Simulation summary

crystal & space group & system & theory & remark & result & observed \\
\hline
NbSnS2Se2 & P2/m & -0.8% biaxial strain in the (100) plane & PBE+D3(BJ) & - & a 5.816 Å; b 3.552 Å; c 6.482 Å; mass density 5.377 g/cm³; average distance from each atom to its closest neighbor 2.532 Å; shortest Sn nearest-neighbour distance 2.601 Å & - \\
trigonal AgGaSeTe & No. 156 & -1.6% uniaxial strain along [0001] & GGA-PBEsol & - & a 3.865 Å; c 6.766 Å; mass density 7.286 g/cm³; average distance from each atom to its closest neighbor 2.753 Å; shortest Ag nearest-neighbour distance 2.793 Å; longest Ag–X distance (X = first-shell neighbor) 3.159 Å & - \\
trigonal Al$_{3}$PAsSb & No. 156 & - & GGA-PBE & - & a 4.113 Å; c 10.11 Å; mass density 3.460 g/cm³; average distance from each atom to its closest neighbor 2.473 Å; shortest Sb nearest-neighbour distance 2.602 Å; longest Sb–X distance (X = first-shell neighbor) 2.678 Å & - \\
SnSbCl & P3m1 & - & PBE+D3(BJ) & - & a 4.344 Å; c 5.496 Å; mass density 5.100 g/cm³; average distance from each atom to its closest neighbor 2.932 Å; shortest Sn nearest-neighbour distance 2.827 Å; longest Sn–X distance (X = first-shell neighbor) 3.142 Å & - \\
monoclinic Na$_{2}$NiV$_{2}$F$_{14}$ & No. 12 & - & PBE+U & - & a 8.788 Å; b 6.550 Å; c 9.098 Å; conventional unit cell angle β 93.70 deg & - \\
orthorhombic HfZr$_{3}$O$_{8}$ & No. 38 & +1.5% uniaxial strain along [010] & GGA-PBE & - & a 3.584 Å; b 7.340 Å; c 10.53 Å; mass density 6.952 g/cm³; average distance from each atom to its closest neighbor 2.075 Å; shortest Hf nearest-neighbour distance 2.063 Å & - \\
hexagonal InGa$_{3}$C$_{3}$ & No. 187 & - & GGA-PBEsol & doubtful & a 3.397 Å; average distance from each atom to its closest neighbor 2.021 Å & - \\
rhombohedral LaBiFe$_{2}$O$_{6}$ & No. 146 & - & r²SCAN & - & a 5.605 Å; c 13.70 Å; mass density 7.429 g/cm³; average distance from each atom to its closest neighbor 2.050 Å; shortest Bi nearest-neighbour distance 2.332 Å; longest Bi–X distance (X = first-shell neighbor) 2.426 Å & - \\
rutile GeO$_{2}$ & - & -1.5% biaxial strain in the (001) plane & GGA-PBE & - & a 4.419 Å; c 2.936 Å; mass density 6.061 g/cm³; average distance from each atom to its closest neighbor 1.904 Å; shortest Ge nearest-neighbour distance 1.904 Å; longest Ge–X distance (X = first-shell neighbor) 1.912 Å & unstrained GeO2 (P42/mnm): a = 4.396 Å (298 K, X-ray powder diffraction); unstrained GeO2 (tetragonal, P42/mnm): density 6.239 g/cm³ (298 K) \\
orthorhombic Ta$_{2}$O$_{5}$ & No. 65 & +2.4% uniaxial strain along [010] & GGA-PBEsol & - & a 3.797 Å; b 13.32 Å; c 3.868 Å; mass density 7.500 g/cm³; average distance from each atom to its closest neighbor 1.943 Å; shortest O nearest-neighbour distance 1.922 Å & unstrained Ta2O5 (α (tetragonal)): density 8.37 g/cm³ (296 K) \\
monoclinic HfZr$_{3}$TiN$_{5}$ & No. 8 & -1.2% uniaxial strain along [001] & GGA-PBEsol & - & a 10.50 Å; b 3.184 Å; c 7.671 Å; mass density 8.449 g/cm³; average distance from each atom to its closest neighbor 2.203 Å; shortest N nearest-neighbour distance 2.165 Å & - \\
monoclinic Mn$_{2}$P$_{2}$S$_{3}$Se$_{3}$ & No. 8 & -1.5% biaxial strain in the (001) plane & rev-vdW-DF2 & - & a 6.072 Å; b 10.53 Å; c 6.917 Å; mass density 3.971 g/cm³; average distance from each atom to its closest neighbor 2.194 Å; shortest P nearest-neighbour distance 2.043 Å & - \\
Hf3ZrSe8 & C2/m & -2% biaxial strain in the (100) plane & r2SCAN+D3(BJ) & - & a 12.49 Å; b 7.361 Å; c 6.370 Å; mass density 7.137 g/cm³; average distance from each atom to its closest neighbor 2.649 Å; shortest Hf nearest-neighbour distance 2.646 Å & - \\
tetragonal MgZn$_{3}$O$_{4}$ & No. 121 & +0.75% biaxial strain in the (001) plane & GGA-PBE & - & a 4.655 Å; c 9.137 Å; mass density 4.771 g/cm³; average distance from each atom to its closest neighbor 1.995 Å; shortest Zn nearest-neighbour distance 2.009 Å; longest Zn–X distance (X = first-shell neighbor) 2.009 Å & - \\
BaSr2TiMoO8 & R3m, No. 160 & - & GGA-PBEsol & - & a 5.821 Å; c 20.50 Å; mass density 4.839 g/cm³; average distance from each atom to its closest neighbor 1.945 Å & - \\
delta2-MoN & - & +1% uniaxial strain along [1-100] & DFT-LDA & - & a 2.839 Å; c 5.599 Å; mass density 9.400 g/cm³; average distance from each atom to its closest neighbor 2.151 Å; shortest N nearest-neighbour distance 2.151 Å; longest N–X distance (X = first-shell neighbor) 2.153 Å & unstrained MoN (phase not stated): density 9180 kg/m³ \\
orthorhombic GeSiCSn & No. 25 & - & GGA-PBEsol & - & a 3.146 Å; b 4.040 Å; c 5.644 Å; mass density 5.358 g/cm³; average distance from each atom to its closest neighbor 2.105 Å; shortest C nearest-neighbour distance 1.874 Å & - \\
cubic KFe$_{2}$S$_{6}$ & No. 227 & - & GGA-PBE & not the ground state & a 11.43 Å; mass density 3.052 g/cm³; average distance from each atom to its closest neighbor 2.374 Å; shortest Fe nearest-neighbour distance 2.261 Å; longest Fe–X distance (X = first-shell neighbor) 2.261 Å & - \\
CdCl$_{2}$ & - & 2D slab & r²SCAN & - & a 3.857 Å; average distance from each atom to its closest neighbor 2.652 Å; separation of the outermost nuclei along the surface normal 2.880 Å & - \\
monoclinic KCoV$_{2}$O$_{7}$ & No. 13 & - & PBE+U & - & a 8.466 Å; b 4.764 Å; c 6.861 Å; conventional unit cell angle β 101.3 deg & - \\
L21 MnAu$_{2}$Al & - & - & GGA-PBEsol & - & a 6.314 Å; mass density 12.56 g/cm³; average distance from each atom to its closest neighbor 2.734 Å & a = 6.358 Å (Heusler, powder, cooled from 700 C over 6 h, X-ray diffraction) \\
ZrWSi2 & Pmmm & at 3 GPa & r²SCAN & - & a 3.513 Å; b 3.888 Å; c 4.608 Å; mass density 8.739 g/cm³; average distance from each atom to its closest neighbor 2.620 Å; shortest Si nearest-neighbour distance 2.620 Å & - \\
orthorhombic PtGe & - & - & GGA-PBE & - & a 5.832 Å; b 3.743 Å; c 6.185 Å; mass density 13.17 g/cm³; average distance from each atom to its closest neighbor 2.512 Å; shortest distance between platinum and a neighbouring atom 2.512 Å & a = 5.732, b = 3.701, c = 6.088 Å (diffraction, on the paper's own axes) \\
orthorhombic Cs$_{2}$AuGaCl$_{6}$ & No. 31 & at 4 GPa & GGA-PBE & - & a 3.799 Å; b 9.297 Å; c 14.79 Å; mass density 4.738 g/cm³; average distance from each atom to its closest neighbor 2.554 Å; average of the 6 shortest interatomic distances from the Ga site 2.428 Å & - \\
Mn2PtNi5 & P4/mmm & - & r²SCAN & - & a 3.636 Å; c 7.201 Å; mass density 10.44 g/cm³; average distance from each atom to its closest neighbor 2.523 Å & - \\
Zr4CP4 & I4/mmm & - & GGA-PBEsol & - & a 4.586 Å; c 20.18 Å; mass density 3.919 g/cm³; average distance from each atom to its closest neighbor 2.438 Å; shortest Zr nearest-neighbour distance 2.293 Å; longest Zr–X distance (X = first-shell neighbor) 2.529 Å & - \\
orthorhombic TiMoCo$_{2}$Si$_{2}$ & No. 26 & at 16 GPa & GGA-PBEsol & - & a 3.521 Å; b 6.751 Å; c 5.912 Å; mass density 7.510 g/cm³; average distance from each atom to its closest neighbor 2.305 Å; shortest Mo nearest-neighbour distance 2.486 Å & - \\
monoclinic Ag$_{3}$Cu$_{2}$Cl$_{5}$ & No. 12 & - & GGA-PBEsol & - & a 13.16 Å; b 4.107 Å; c 8.875 Å; mass density 4.925 g/cm³; average distance from each atom to its closest neighbor 2.392 Å; conventional unit cell angle β 118.0 deg & - \\
Li2NbOsO6 & R3 & -2.4% biaxial strain in the (0001) plane & DFT-LDA & - & a 4.945 Å; c 13.77 Å; mass density 6.716 g/cm³; average distance from each atom to its closest neighbor 1.920 Å; shortest Li nearest-neighbour distance 1.948 Å; longest Li–X distance (X = first-shell neighbor) 1.948 Å & - \\
trigonal Mg$_{3}$CdZn$_{2}$O$_{6}$ & No. 156 & at 5 GPa & GGA-PBEsol & - & a 3.013 Å; c 14.89 Å; mass density 5.842 g/cm³; average distance from each atom to its closest neighbor 2.115 Å; shortest Cd nearest-neighbour distance 2.295 Å; longest Cd–X distance (X = first-shell neighbor) 2.299 Å & - \\
SiSn & P3m1 & +2% biaxial strain in the (11-20) plane & GGA-PBEsol & - & a 4.254 Å; c 10.70 Å; mass density 4.438 g/cm³; average distance from each atom to its closest neighbor 2.537 Å; shortest Si nearest-neighbour distance 2.375 Å; longest Si–X distance (X = first-shell neighbor) 2.622 Å & - \\
orthorhombic Na$_{2}$SnMn$_{3}$O$_{8}$ & No. 36 & - & PBE+U & - & a 5.929 Å; b 11.13 Å; c 10.17 Å & - \\